Simulation summary

At the rev-vdW-DF2 level, Br2N2Th [Immm] shows a net magnetization of 0.00 Bohr magnetons per atom.
At the GGA-PBE level, CuGd2MnO6 [P21/c] shows a maximum local magnetic moment of 6.79 μ_B, a magnetic polarization J of 1.22 T, an absolute value of the spin polarization at E_F of 100 % and an energy advantage of parallel spin alignment over the best alternative arrangement of -5 meV per magnetic atom.
According to derived from the RPA on formation and cohesion (on PBEsol's orbitals), Cu2LiSi [Fm-3m] has a ΔE_f per Li atom (RPA) of -0.80 eV.
At the GGA-PBE level, BaU2S4 [I-42d] shows a net magnetization of 0.86 Bohr magnetons per atom.
According to r²SCAN+rVV10, CaH2HfO4 [Fdd2] has a net magnetization of 0.00 Bohr magnetons per atom.
At the r²SCAN+D3 level, F3NO3S [P1] shows a net magnetization of 0.00 Bohr magnetons per atom.
According to a learned potential, on a structure that the potential relaxed and DFT didn't, Li3BO3 [Pnma] has a volume after relaxation with a machine-learning interatomic potential instead of DFT of 9.17 Å^3/atom, a MLIP formation energy (MLIP-relaxed structure, no DFT relaxation) of -2.504 eV/atom and a machine-learned force field energy above the hull of competing phases (MLFF-optimised geometry, not optimised by DFT) of 35 meV/atom. When Li3BO3 (P21/c) is measured, the volume is 8.74 Å³/atom (diffraction).
According to GGA-PBE, Ni3SmSn2 [P-62m] has an E_form of -0.45 eV/atom.
According to r²SCAN, CdCuPS4 [Pna21] has a density of 3.73 g/cm^3, a decomposition energy (negative if stable) of 38 meV/atom and a cohesive energy of the solid of 3.32 eV/atom.
According to r²SCAN+U, CrFeHO5 [C2/c] has a maximum local magnetic moment of 3.97 μ_B, a magnetic polarization J of 0.00 T and an energy advantage of parallel spin alignment over the best alternative arrangement of -102 meV per magnetic atom.
At the r²SCAN+rVV10 level, CdNa2Se2 [Pnma] shows an average volume per atom of 24.2 Å^3/atom.
According to GGA-PBE, In3Pd5 [Pbam] has a density of 10.55 g/cm^3, a decomposition energy (negative if stable) of 0 meV/atom, a cohesive energy of the solid of 3.70 eV/atom and a Fermi-level density of states of 0.44 per eV per atom.